First-principles data

With B3LYP, we obtain for Bi2 Mn1 Sr1 in I-4m2 a largest local magnetic moment (spin contribution) of 4.150 μ_B. In experiments on Bi2 Mn1 Sr1 (I4/mmm), the ordered moment is 3.75 μB (for Mn, at 10 K, by neutron diffraction, on a single crystal).